Computed values

PbIn$_2$O$_5$ (space group Pnma, orthorhombic) by DFT (r2SCAN) => computed band-gap energy 0.53 eV
Ti$_2$Sn$_3$O$_{10}$ (space group Cmm2, orthorhombic) by r²SCAN+rVV10 => magnetic moment per atom 0.00 μB/atom
Zn2Al2S5 (space group P21) by r²SCANh => computed direct band gap 4.38 eV, ρ 3.07 g cm⁻³, decomposition energy ΔE$_d$ (compound minus competing phases) 15 meV atom⁻¹
Zr$_6$CuBi$_2$ (space group P$\bar{6}$2m, hexagonal) by DFT (r2SCAN) => ρ(300 K) for 8 nm × 8 nm wire from r2SCAN 32.3 micro-ohm cm
ScMgTl (space group P6$_3$/mmc, hexagonal) by DFT (r2SCAN) => shear modulus 36 GPa, tensile modulus 91 GPa
MgZn4S5 (space group Cmc21) by DFT (r2SCAN) => B$_0$ 74 GPa
Th$_3$HgC (space group Pm$\bar{3}$m, cubic) by DFT (r2SCAN) => shear modulus 51 GPa, tensile modulus 130 GPa
NaNbSe$_2$ (space group P6$_3$/mmc, hexagonal) by perturbation theory (r²SCAN) => ion-clamped dielectric constant passed to AMSET 11.6
Cu2MgSiSe2S2 (space group C2) by AMSET without the carriers' screening of phonons (r²SCAN's bands fitted to HSE06's, with spin-orbit coupling) => μ$_n$ at 600 K from AMSET 122 cm2/V·s, peak n-type thermoelectric power factor S²σ at 600 K from AMSET 5.3 μW/(cm K²), AMSET-predicted Seebeck coefficient α at 600 K for 10¹⁹ cm⁻³ electron doping -200 uV/K, maximum n-type thermoelectric figure of merit at 600 K for an assumed κ$_L$ 0.27, AMSET electron mobility along the second-best axis at 600 K 125 cm2/V·s, electron POP scattering rate at 600 K (undoped crystal) 54.5 per ps
olivine-type Mg$_2$GeSe$_4$ by hybrid DFT (HSE06) => computed band-gap energy 2.41 eV; vs measured: band gap 2.02 eV (orthorhombic, single crystal)
La$_2$SnTe (space group I4$_1$/amd, tetragonal) by hybrid DFT (HSE06) => computed band-gap energy 0.00 eV
Ta2W (space group I4/mmm) by r²SCAN, from the optical spectrum => Drude plasma frequency 7.03 eV
Bi$_2$Te$_3$ (space group R$\bar{3}$m, rhombohedral) by HSE06+D3 => computed band-gap energy 0.63 eV; vs measured: band gap 0.15 eV (0 K)
Bi$_3$Se$_4$ (space group R$\bar{3}$m, rhombohedral) by r²SCAN+D4 => formation energy -0.34 eV atom⁻¹; vs measured: formation enthalpy -204.5 kJ/mol, or -0.3028 eV/atom (powder, 298 K, EMF of concentration cells)
CsCl-type MnHg (space group Pm-3m) by r²SCAN+DMFT at 600 K with a fixed double counting => resistivity change with the assumed scattering rate scaled by 0.1 3 %, thermoelectric power factor S²σ of the paramagnetic phase at 600 K from DMFT 14.1 μW/(cm K²), electronic contribution to the thermal conductivity of the paramagnetic phase at 600 K (DMFT) 10.7 W/m·K
In$_2$V$_2$O$_7$ (space group C2/m, monoclinic) by DFT (r2SCAN) => formation energy -2.27 eV atom⁻¹
BaCaAg (space group P2$_1$/c, monoclinic) by DFT (r2SCAN) => mean atomic volume 38.1 Å^3/atom
ThAl$_2$ (space group Fd$\bar{3}$m, cubic), (111) facet by DFT (r2SCAN) => surface formation energy 1.17 J/m^2
Sc$_2$MgGe$_2$ (space group P4/mbm, tetragonal), (210) facet by DFT (r2SCAN) => surface formation energy 1.42 J/m^2
Sc$_6$Sb$_5$Se (space group C2/m, monoclinic) by DFT (r2SCAN) => formation energy -1.24 eV atom⁻¹
BaSrHfSnO$_6$ (space group F$\bar{4}$3m, cubic) by r²SCAN+rVV10 => B$_0$ 173 GPa
GaTi$_4$S$_8$ (space group F$\bar{4}$3m, cubic) by DFT (r2SCAN) => computed band-gap energy 0.00 eV
Bi2Sb2Te3Se3 (space group R3m) by r²SCAN, of the electrons alone, at long wavelengths => optical anisotropy Δn 1.163, n 4.736
(301)-oriented Au2 In4 Pr1 surface (space group Pnma) by DFT (r2SCAN) => surface formation energy 0.81 J/m^2
InAl$_2$As$_3$ (space group Cc, monoclinic) by r²SCAN+rVV10 => direction-averaged CLTE at room temperature (full QHA with r2SCAN) 4.6 ppm/°C, degree of cancellation of the positive thermal expansivity contribution by negative-γ phonon modes at room temperature (r2SCAN meta-GGA) 24 %, largest principal thermal expansion coefficient at room temperature calculated with r2SCAN 4.8 ppm/°C, minimum eigenvalue of the thermal expansion tensor at room temperature calculated with r2SCAN 4.3 ppm/°C, minimum axial CTE at room temperature (r2SCAN+vdW) 4.3 ppm/°C
Y3ZnN (space group Pm-3m) by DFT (r2SCAN) => shear modulus 66 GPa, tensile modulus 159 GPa
PbBPO$_5$ (space group P3$_1$21, trigonal) by hybrid DFT (HSE06) => computed direct band gap 6.16 eV
Sc$_5$SiS$_4$ (space group I4/m, tetragonal) by DFT (r2SCAN) => shear modulus 63 GPa, tensile modulus 156 GPa
Ti4CrGe3 (space group P-31m) by DFT (r2SCAN) => B$_0$ 130 GPa
MgGaO(BO3) (space group Pnma), gap: HSE06, wavelength: 589, thickness: 500 by r²SCAN with independent particles and HSE06's gap, at 589 nm => index of refraction at λ = 589 nm (if hν is below the direct bandgap) 1.75, refractive-index anisotropy Δn at 589 nm (when below the direct energy gap) 0.045
Zr$_2$CdTl (space group P4/mmm, tetragonal) by DFT (r2SCAN) => formation energy -0.17 eV atom⁻¹
GdH2Cl (space group R-3m) by r²SCAN+rVV10 => B$_0$ 40 GPa